Simulation summary

formula; symmetry; method; result; experiment
CsLuMo2O8; Pccm; DFT (r2SCAN); "density 5.49 g/cm³; energy above competing phases -28 meV/atom; cohesive energy 5.85 eV/atom"; -
RaCaMo₂O₈; P-3m1; hybrid DFT (HSE06); energy of formation -2.52 eV/atom; -
Li₂CO₃; C2; DFT (r2SCAN); net moment 0.00 μB/atom; -
Ti₁₃Sb₃; Fm-3; DFT (PBE); volume 17.9 Å³/atom; -
Ru₂MnSb; P4/mmm; DFT (r2SCAN); "largest atomic moment 3.81 μB; magnetisation 0.00 T; size of the spin polarisation at Fermi level 0.0 %; lead of parallel spins over the best other order -10.3 meV per magnetic atom"; Ru2MnSb (Fm-3m): ordered moment = 4.4 μB (for Mn, neutron diffraction)
TlSn₂SbO₈; Immm; r2SCAN+rVV10; net moment 0.00 μB/atom; -
AgBiSe₂; Pnma; r2SCAN+D4; net moment 0.00 μB/atom; -
NbO; P6₃/mmc; DFT (PBE); net moment 0.00 μB/atom; -
KBeF3; P212121; DFT (PBE); calculated least direct gap 6.95 eV; -
Mo₄CuAs₄; I4/m; DFT (r2SCAN); net moment 0.00 μB/atom; -
GdZr₄N₅; P4/nmm; DFT (r2SCAN); energy of formation -1.87 eV/atom; -
PdBrF; Pmmn; r2SCAN+rVV10; "density 5.57 g/cm³; energy above competing phases 149 meV/atom; cohesive energy 3.04 eV/atom"; -
La₂CeO₄Te; P4/mmm; DFT (PBE); energy of formation -3.13 eV/atom; -
Hf₄Os₃Si; Im-3m; DFT (r2SCAN); net moment 0.00 μB/atom; -
MgIrBi; F-43m; DFT (r2SCAN); "density 10.81 g/cm³; energy above competing phases 79 meV/atom; cohesive energy 3.90 eV/atom; states at Fermi level 0.65 per eV per atom"; -
NaNiH₃; Pm-3m; DFT (r2SCAN); energy of formation -0.23 eV/atom; -